crystal	symmetry	case	observed	functional	average volume per atom [Å^3/atom]
A15 V3Sb	-	-	volume = 15.07 Å³/atom (diffraction)	PBE	15.0
W2IrAg	Pmm2	-	-	SevenNet-l3i5 (machine-learned potential)	15.9
NbVC	P3m1	-	-	PBEsol	12.2
hexagonal close-packed Zr	-	-	volume = 23.28 Å³/atom (diffraction)	PBE	23.4
body-centered cubic Sn	-	-	Sn (I41/amd): volume = 27.06 Å³/atom (298 K, diffraction)	PBEsol	26.0
rock-salt SrS	-	-	volume = 27.26 Å³/atom (diffraction)	PBE	27.8
LaCu2	P6/mmm	at 2.5 GPa	LaCu2 (P6/mmm) at ambient pressure: volume = 20.76 Å³/atom (diffraction)	PBEsol	19.1
theta-TaN	-	-	volume = 10.78 Å³/atom (diffraction)	PBEsol	10.6
inverse perovskite K3AuO	-	(001) biaxial strain, ε = -1.5%	unstrained K3AuO (Pm-3m): volume = 28.78 Å³/atom (diffraction)	PBEsol	27.3
zinc-blende ZnS	F-43m	uniaxial [111] strain of -0.5%	unstrained ZnS (F-43m): volume = 19.09 Å³/atom (diffraction)	Stillinger-Weber (force field)	19.7
Al4PN3	R3m	-	-	r²SCAN	12.4
CaScSiH	P-6m2	-	-	PBE	19.2
B3 ZnO	-	at 8 GPa	ZnO (P63mc) at ambient pressure: volume = 11.90 Å³/atom (293 K, diffraction)	SCAN	11.2
Pt	Fm-3m	-	volume = 15.08 Å³/atom (diffraction)	AM05	14.9
RuCoNiAl3	P4mm	-	-	r²SCAN	12.2
ordered AlAs0.5Sb0.5	P-4m2	(001) biaxial strain, ε = -2%	-	PBE	26.5
W3Ni	Pm-3m	-	-	EAM (force field)	15.9
wurtzite ZnTe	P63mc	at 3 GPa	ZnTe (P63mc) at ambient pressure: volume = 27.59 Å³/atom (diffraction)	bond-order (force field)	26.2
tr3-CaSi2	-	uniaxial [11-20] strain of +1.2%	unstrained CaSi2 (P-3m1): volume = 22.25 Å³/atom (diffraction)	PET-OMat-S (machine-learned potential)	22.8
CsCl-type AuZn	-	-	volume = 15.48 Å³/atom (diffraction)	PBEsol	15.2
hexagonal diamond Si	P63/mmc	at 2 GPa	Si (Fd-3m) at ambient pressure: volume = 20.02 Å³/atom (298 K, diffraction)	PBEsol	19.6
B2PSb	P-4m2	-	-	rSCAN	14.6
Ga2ScN3	I-4m2	-	-	PET-OMAD-S (machine-learned potential)	12.3
rock-salt SrSe	Fm-3m	(001) biaxial strain, ε = -1.5%	unstrained SrSe (Fm-3m): volume = 30.23 Å³/atom (diffraction)	optB88-vdW	30.1
MgPbS2	P4/mmm	-	-	LAK	23.8
InGaO3 II	-	uniaxial [0001] strain of +0.8%	unstrained InGaO3 (P63/mmc): volume = 11.42 Å³/atom (diffraction)	PET-OMat-S (machine-learned potential)	12.1
GaBNAs	P-6m2	(0001) biaxial strain, ε = +1%	-	r2SCAN+rVV10	16.3
CaZn2Sb2	P-3m1	at 3 GPa	CaZn2Sb2 (P-3m1) at ambient pressure: volume = 25.50 Å³/atom (diffraction)	PET-MAD-S 1.6 (machine-learned potential)	24.0
L21 ZrNi2Sn	-	-	volume = 15.45 Å³/atom (diffraction)	LDA	14.7
zinc-blende InP	-	at 8 GPa	InP (F-43m) at ambient pressure: volume = 25.27 Å³/atom (diffraction)	Vashishta (force field)	23.2
L12 ScAl3	Pm-3m	-	-	CHGNet 0.3.0 (machine-learned potential)	17.4
NiB	Cmcm	at 3 GPa	NiB (Cmcm) at ambient pressure: volume = 8.02 Å³/atom (diffraction)	LDA	7.6